| compound | symmetry | system | method | remark | result | experiment |
|---|---|---|---|---|---|---|
| MgSc2GeO6 | R3 | antimony on the germanium site, 25% Sb | r2SCAN meta-GGA | - | total spin magnetic moment of the cell 1 Bohr magnetons; maximum local spin moment 0.198 Bohr magnetons | - |
| AgZnGaS3 | Cm | (0 1 0)-oriented surface, 7.6 Å film | HSE06 hybrid DFT | - | electron affinity χ 3.59 eV | - |
| ε-Fe2N-type tungsten hemicarbide | - | gold on the tungsten site, 1 in 18 | N12 | - | DOS within ~0.4 eV of EF 0.496 states/eV per atom | - |
| ordered Cs2SeTe0.5S1.5 | P1 | - | r2SCAN meta-GGA | - | conduction-band effective mass 0.59 m₀ | - |
| MgAg2InF7 | Imma | Cd substituting for In, 1 in 4 | r2SCAN+D3(BJ)-ATM | - | total spin magnetic moment of the cell 1 Bohr magnetons; maximum local spin moment 0.310 Bohr magnetons | - |
| ZrNiSi2 | Cmcm | - | SevenNet-l3i5 (machine-learned potential) | - | softest optical mode frequency at q = 0 (negative if unstable) 91.73 cm-1 | - |
| CaIr2GaSi | P4/nmm | (1 0 0)-oriented surface, 4.1 Å film | SCAN+rVV10 | - | work function 3.97 eV | - |
| Ti3Ge | Cmcm | (0 0 1)-oriented surface, 9.1 Å film | r2SCAN meta-GGA | - | ⟨dNN⟩ 2.713 Å; film thickness (nucleus to nucleus) 7.076 Å; minimum atomic pair distance r_min 2.705 Å | - |
| Zn3S2Te | P3m1 | - | HISS | - | computed lowest direct bandgap 1.570 eV | - |
| SrGaAlSe4 | P4/nbm | (1 0 0)-oriented surface, 3.8 Å film | DFT-LDA | - | ionization potential (IP) 5.93 eV | - |
| Nb6Mn5Ru | Immm | (0 0 1)-oriented surface, 6.5 Å film | GGA-PBEsol | - | surface energy σ 2.88 J/m² | - |
| YPd2Zn4 | P42/mnm | (1 0 0)-oriented surface, 3.7 Å film | r2SCAN meta-GGA | doubtful | DOS within ~0.2 eV of EF 0.582 states/eV per atom | - |
| monoclinic Cu2SiS3 | Cc | chromium on the copper site (site 1 of 2), 25% Cr | SCAN | - | computed largest energy gap near the Fermi level 0.605 eV; computed energy of the lowest unoccupied state relative to the highest occupied state 0.605 eV | undoped Cu2SiS3 (Cc): band gap = 2.56 eV (powder) |
| M-terbium orthotantalate | - | (0 1 0)-oriented surface, 5.5 Å film | GGA-PBEsol | - | ionization potential (IP) 5.42 eV | - |
| Li2ScMnSe4 | P2/m | sulfur on the selenium site (next to 3 Li, 2 Mn and 1 Sc), 1 in 16 | HSE06 hybrid DFT | doubtful: it includes the strain energy of another functional's geometry | substitutional energy -0.21 eV | - |
| Ba3RuFe2O9 | P-3m1 | - | r2SCAN meta-GGA | - | cell volume per atom 12.7 Å3/atom | - |